Zr3Ru (Pm-3n, no. 223) by r²SCAN => volume 19.8 Å3/atom
VPt4Si5 (P3m1, no. 156), +2.4% equibiaxial strain in (0001) by HSE => volume 16.5 Å3/atom
Ba2Sr2SnGeS8 (Pm, no. 6) by GGA-PBEsol => volume 26.7 Å3/atom
methane (I-43m, no. 217), under 1.5 GPa pressure by DFT-LDA (remark: doubtful: the pseudopotential, basis or grid may have caused an error) => volume 6.7 Å3/atom
BiGa2AlN4 (Ama2) by GGA-PBEsol (remark: doubtful: it relaxed to a cell whose proportions differ from the given one's by over 8%) => volume 13.0 Å3/atom
ZrCoGe (P63/mmc, no. 194) by GGA-PBEsol => volume 15.2 Å3/atom
ZrSi3CGe3 (P3m1, no. 156) by GFN1-xTB (tight binding) => volume 20.9 Å3/atom
Sr2RuCuZn6 (C2/m, no. 12), +2% equibiaxial strain in (001) by GGA-PBEsol => volume 20.4 Å3/atom
SnIBr2 (C2/m), -2% biaxial strain in the (001) plane by rev-vdW-DF2 => volume 40.9 Å3/atom
WNi3 (P63/mmc, no. 194), +2.4% equibiaxial strain in (11-20) by MEAM (force field) => volume 12.1 Å3/atom
CsZnP (P-6m2, no. 187), under uniaxial strain of -0.8% in the [1-100] direction by PET-OMAD-S (machine-learned potential) => volume 27.1 Å3/atom
CaPbTl2Se2Br2 (R3m, no. 160) by r2SCAN+rVV10 => volume 31.7 Å3/atom
Zn3SSeTe (Imm2, no. 44) by GGA-PBEsol => volume 23.0 Å3/atom
indium(III) antimonide (Cmcm, no. 63), under 1 GPa pressure by r²SCAN => volume 28.1 Å3/atom; vs experimental value: InSb (F-43m) at ambient pressure: volume 33.98 Å³/atom (diffraction)
fcc Fe (Fm-3m), -1% uniaxial strain along [110] by AM05 => volume 11.4 Å3/atom; vs experimental value: unstrained Fe (Fm-3m): volume 11.58 Å³/atom (diffraction)
carbon dioxide (Cmce, no. 64), under 0.5 GPa pressure by SCAN+rVV10 => volume 12.5 Å3/atom; vs experimental value: CO2 (Pa-3) at ambient pressure: volume 14.82 Å³/atom (150 K, diffraction)
Ti2BN (Cmcm), +1.5% uniaxial strain along [010] by PET-OMat-S (machine-learned potential) => volume 10.3 Å3/atom
Hf2W3Ni (C2), at 8 GPa by r²SCAN => volume 16.3 Å3/atom
Gd3NbO7 (C2221, no. 20) by GGA-PBEsol => volume 13.5 Å3/atom
ScInTe3 (Cmc21, no. 36) by r2SCAN+D3(BJ) => volume 33.1 Å3/atom
Mg2CdTe3 (I4/mmm, no. 139) by r²SCAN => volume 27.0 Å3/atom
CsSiN (P4/nmm, no. 129) by DFT-LDA => volume 28.5 Å3/atom
CsMg3ZnPAs2 (Pmm2, no. 25) by HSE => volume 25.4 Å3/atom
Sc4Ag2PdAl (R-3m, no. 166) by SevenNet-0 (machine-learned potential) => volume 19.5 Å3/atom